| compound | space group | system | theory | remark | result | experiment |
|---|---|---|---|---|---|---|
| H2CrO2 | #36 | free-standing 2D crystal, 2 ML | r2SCAN+rVV10 | not the ground state | maximum atom-resolved spin moment 3.017 μB | - |
| YSc4N5 | #12 | (100)-oriented surface, t_film = 9.4 Å | DFT (PBE) | - | E_vac − E_VBM 3.77 eV | - |
| CoCuSn2 | #164 | - | DFT (PBEsol) | - | compression modulus 116 GPa | - |
| ordered Sn0.5Si0.5O2 | #31 | (100)-oriented surface, t_film = 8.9 Å | DFT (PBE) | - | E_vac − E_VBM 6.39 eV | - |
| WMoS4 | P-3m1 | - | optB86b-vdW | - | theoretical largest energy gap near the Fermi level 0.782 eV; theoretical highest occupied to lowest unoccupied eigenvalue gap 0.782 eV | WMoS4 (alloy, P63/mmc): band gap = 1.4 eV (photoluminescence at ambient conditions) |
| Ti3Pt2Pd3Si8 | Pm | neutral Si vacancy (next to 3 Pd, 2 Pt, 5 Si and 3 Ti), 32-atom cell, from the pure elements | PET-MAD-S 1.6 (machine-learned potential) | - | defect formation enthalpy ΔH_f 0.63 eV | - |
| InBiPCl | R3m | sheet, 1 layer | PBE+D3(BJ) | - | heat of formation -0.25 eV per atom | - |
| InSe | - | free-standing 2D crystal | PBE+D3 | - | electron affinity 4.50 eV | - |
| LiBeAs | P4/nmm | (100) surface, 5.6 Å film | DFT (PBEsol) | doubtful: it includes the strain energy of another functional's geometry | γ_surf 0.78 J/m2 | - |
| CaV2O6 | #12 | (010)-oriented surface, t_film = 5.5 Å | DFT (PBE) | - | E_vac − E_VBM 7.45 eV | - |
| TiTaSi4 | #38 | (010)-oriented surface, t_film = 3.5 Å | DFT (PBE) | - | E_vac − E_F 4.77 eV | - |
| PbBiFeZrO6 | #44 | - | r2SCAN meta-GGA | - | maximum atom-resolved spin moment 4.051 μB | - |